According to the Boltzmann equation for a metal (on r2SCAN's electron-phonon coupling, with PBEsol's spin-orbit correction), Th₃As₂Se [Immm] (spin-orbit: if heavy) has an electron-phonon resistivity ρe-ph at T = 300 K of 19.25 micro-ohm cm, a lowest principal value of ρe-ph at 300 K from r2SCAN with any correction for spin-orbit interaction of 18.79 micro-ohm cm, a resistivity anisotropy ρ_max/ρ_min (r2SCAN, with any spin-orbit correction) of 1.04, a conduction-electron mean free path at 300 K calculated with r2SCAN plus any correction for spin-orbit interaction of 7.0 nm, a Drude momentum relaxation time of electrons at 300 K in r2SCAN, with any spin-orbit coupling correction included of 9.1 fs and a r2SCAN square-wire resistivity ρ (w = 8 nm, T = 300 K, any SOC correction included) of 28.5 micro-ohm cm.

At the hybrid DFT (HSE06) level, GaS [R-3m] shows a calculated bandgap energy of 2.41 eV. In experiments on GaS (3-layer polytype, R-3m), the band gap is 2.55 eV (film, room-temperature photoluminescence).

At the DFT (r2SCAN) level, LiInSb₂ [P-42₁m] shows a formation energy per atom of -0.29 eV per atom.

At the PBEsol, with HSE06's band energies level, AlBP₂ [I-42d] (carriers: electrons) shows an acoustic-phonon resistivity share ρac/ρ for electrons (nearest 5%) of 25 %, an electron density-of-states effective mass (HSE06) of 0.36 m_0 and a conduction-band valley factor of 1.1.

According to Boltzmann equation in r2SCAN, CuAu-ordered Ga₀.₅Al₀.₅N (temperature: 300, grain: 20) has a mean κ_lat at T = 300 K obtained by solving the phonon Boltzmann equation with r2SCAN force constants of 145.18 W/m-K, a lattice contribution to the thermal conductivity along the least conducting axis at 300 K, calculated by solving the BTE with the r²SCAN functional of 118.57 W/m-K, a κL anisotropy (max/min) at 300 K from the r²SCAN phonon BTE of 1.34, an average phonon linewidth-to-frequency ratio at 300 K from the Boltzmann transport equation with r2SCAN of 0.30 %, an off-diagonal share of the lattice thermal conductivity at 300 K from r2SCAN Boltzmann transport of 0.00 % and an average lattice thermal conductivity at 300 K for a grain size of 20 nm (r2SCAN) of 18.1 W/m-K.

According to DFT (r2SCAN), Ru₂Ga₂Ge₆Te₃ [P-6m2] has a mean atomic volume of 23.0 Å3/atom.

According to Boltzmann equation in r2SCAN, CuScSe₂ [P3m1] (temperature: 300) has a mean κ_lat at T = 300 K obtained by solving the phonon Boltzmann equation with r2SCAN force constants of 3.44 W/m-K, a lattice contribution to the thermal conductivity along the least conducting axis at 300 K, calculated by solving the BTE with the r²SCAN functional of 2.76 W/m-K, a κL anisotropy (max/min) at 300 K from the r²SCAN phonon BTE of 1.37, a r2SCAN average phonon linewidth-to-frequency ratio at 300 K of 4.0 % and an off-diagonal share of the lattice thermal conductivity at 300 K from r2SCAN Boltzmann transport of 4.44 %.

At the r2SCAN+rVV10 level, the (310) surface plane of BeCd₂ZnAs₈ [C222] (remark: may be polar) shows an E_surf of 0.75 J/m².

At the DFT-PBEsol level, Be₃AlTi₄N₇ [P3m1] shows a net magnetization of 0.00 Bohr magnetons per atom.

According to hybrid DFT (HSE06), HgAl2SnP4 [I-4] has a mean atomic volume of 22.6 Å3/atom.

According to r2SCAN+U, Hf₃V₄O₁₆ [P-1] has a crystallographic density Dx of 6.49 g/cm³ and a signed distance to the hull of all other phases (positive above) of 61 meV atom⁻¹.

According to r2SCAN+DMFT at 600 K with no U on the anions, paramagnetic, at long wavelengths, NiGe(BO₃)₂ [R-3] has a DMFT refractive index n in the long-wavelength limit of 1.87.

According to r2SCAN+rVV10, GaAs [Pnnm] has a formation energy per atom of -0.35 eV per atom. When GaAs (F-43m) is measured, the formation enthalpy is -71 kJ/mol (298 K).

According to G₀W₀@HSE06 with spin-orbit coupling, ZnGeAs2 [Pbam] (start: HSE06) has an energy margin of the class assignment at the G0W0 level of 0.41 eV and a signed inversion gap at the G0W0 level (negative when bands are inverted) of 0.41 eV.

According to hybrid DFT (HSE06), SbAsS₃ [P2₁] has a calculated bandgap energy of 2.29 eV. In experiments on SbAsS3 (amorphous), the optical gap is 1.87 eV (film, 298 K, indirect allowed Tauc fit, after 532 nm laser illumination, optical transmission).

At the optB86b-vdW level, Y₂SbTe₄ [Cmcm] shows a calculated bandgap energy of 0.00 eV.

According to r2SCANh, Nb₂V₄O₉ [P-3c1] has a calculated lowest direct bandgap of 1.32 eV, a calculated Eg (with SOC) of 1.28 eV and a crystallographic density Dx of 5.47 g/cm³.

According to DFT (r2SCAN), SiC₇ [P-43m] (temperature: 300, grain: 20) has a r2SCAN Boltzmann-transport lattice thermal conductivity κl along the best-conducting direction at 300 K of 269.71 W/m-K, a r2SCAN-BTE orientationally averaged lattice thermal conductivity at 300 K in the isotopically pure limit of 289.19 W/m-K, a Γ_4ph/Γ_total of heat-carrying phonons at 300 K (r2SCAN, BTE) of 1.0 %, a thermal-conductivity-weighted median phonon mean free path at 300 K from r2SCAN BTE calculations of 208.2 nm, a BTE-calculated LTC along the a axis at 300 K using r2SCAN of 269.71 W/m-K and a κL along b at 300 K (r2SCAN, phonon BTE) of 269.71 W/m-K.

According to hybrid DFT (HSE06), ZrSnO₄ [I4₁md] has a calculated bandgap energy of 4.05 eV.

According to DFT (r2SCAN), CsFe2As2 [I4/mmm] has a mean atomic volume of 24.3 Å3/atom.

According to Boltzmann equation in PET-MAD, on a structure that the potential relaxed and DFT didn't, ordered Ge₀.₅Si₀.₅ [P-3m1] (temperature: 300) has a fractional contribution of the wave-like channel to κph at T = 300 K from the BTE using a machine-learning potential (MLP) of 0.35 %, a proportion of heat-carrying phonon scattering due to 4-phonon interactions at 300 K (Peierls-Boltzmann equation, machine-learning force field) of 6.6 %, a phonon mean free path at 50% cumulative lattice thermal conductivity at 300 K (BTE, machine-learning potential) of 116.0 nm, a κL along a at 300 K (MLIP, BTE) of 47.79 W/m-K, a BTE-calculated LTC along the b axis at 300 K using a machine-learning force field (MLFF) of 47.79 W/m-K and a κL along c at 300 K (MLIP-BTE) of 20.25 W/m-K.

According to DFT (r2SCAN), B2 CoGa has a chroma √(a*² + b*²) of 6, a L* colour parameter of 74, an a* of 0.00, a color coordinate b* of 6, a lowest of the three principal plasma energies of 3.57 eV and a ratio of the second-largest to the largest principal plasma energy of 1.

At the DFT (r2SCAN) level, K₂Nb₂MoSi₆N₁₂ [P-62m] shows a compression modulus of 152 GPa.

At the HSE06, on the structure from r2SCAN+rVV10 level, VTcTe [F-43m] shows an electronic contribution to the relative permittivity at the HSE06 level of 24.01.